Calculated properties

With HSE06, we obtain for a (100) slab of TaNbNi (Fddd) (6.3 Å film) a computed energy band gap of 0.00 eV. With GGA-PBEsol, we obtain for a (010) slab of NbCuTe₂ (P2₁/m) (7.5 Å film) a computed smallest direct gap of 0.483 eV. Calculations on the neutral Au vacancy (11-fold site) in Au₇Ag₂In₂ (C2/m) (33-atom cell, from the pure elements) with HSE06 (remark: doubtful: it includes the strain energy of another functional's geometry) yield an E_form of 0.58 eV. Calculations on B at a substitutional site (site 7 of 7) in Si (P222₁) (1 in 36) with LDA yield a computed max. energy gap near E_F of 0.701 eV and a computed energy separation between the highest filled and lowest empty states of 0.000 eV. When undoped Si (diamond cubic, Fd-3m) is measured, the band gap is 1.17 eV (0 K, literature experimental gap versus temperature). With PET-MAD-S 1.6 (machine-learned potential), we obtain for Pb₅S₄Se (I4/m) (remark: without LO-TO splitting) a highest phonon wavenumber at q = 0 (without LO–TO splitting) of 201 cm⁻¹. Calculations on the (010) surface of HfNiGe (Pnma) (7.7 Å film) with GGA-PBEsol yield a computed energy band gap of 0.00 eV. With r²SCAN+SOC, we obtain for a Mg atom occupying a Cu lattice site in Cu₂SnTe₃ (Cm) (1 in 10) (remark: doubtful: it includes the strain energy of another functional's geometry) an energy of substitution of -1.04 eV. With sX-LDA, we obtain for a (10-10) slab of ScGaN₂ (R-3m) (4.5 Å film) a computed energy band gap of 0.46 eV. Calculations on a (100) slab of BaIrCu (C2/m) (15.9 Å film) with r²SCAN yield a WF of 2.46 eV. With BEEF-vdW, we obtain for a Ca atom occupying a Ti lattice site in Ti₃Al (P6₃/mmc) (1 in 18) a computed energy separation between the highest filled and lowest empty states of 0.000 eV. Calculations on the neutral Pt vacancy in MgCu2-type YbPt₂ (24-atom cell) with r²SCAN yield an average outward displacement of the defect's nearest neighbors of -0.043 Å and a maximum host-atom displacement Δr_max of 0.043 Å. Calculations on an Ir atom occupying a Pt lattice site (next to 12 Pt) in RhPt₄ (R-3m) (1 in 28) with LDA yield an electronic density of states near the Fermi level (within about 0.4 eV) of 1.552 states/eV per atom. With HSE06, we obtain for a Se atom occupying a P lattice site (site 2 of 4) in In₇AlP₄As₄ (Cm) (1 in 12) a computed max. energy gap near E_F of 0.550 eV and a computed energy separation between the highest filled and lowest empty states of 0.000 eV. Calculations on the (100) surface of ScBiS3 (P21/m) (12.2 Å film) with r²SCAN yield a CBM depth below vacuum of 5.86 eV. Calculations on a La atom occupying a Mo lattice site in δ1-MoN (12.5% La) with r²SCAN yield a cell parameter a of 2.946 Å, a c-axis length of 2.913 Å, a mean dopant–neighbour distance over the 6 closest atoms of 2.423 Å and a relative change in volume per atom of 8.656 %. With r²SCAN, we obtain for a (110) slab of Pb₅SnS₆ (P2/m) (3.6 Å film) a mean nearest-neighbour distance of 2.624 Å, a separation of the film's two opposite outermost atomic planes of 3.133 Å and a minimum distance between any two atoms of 2.530 Å.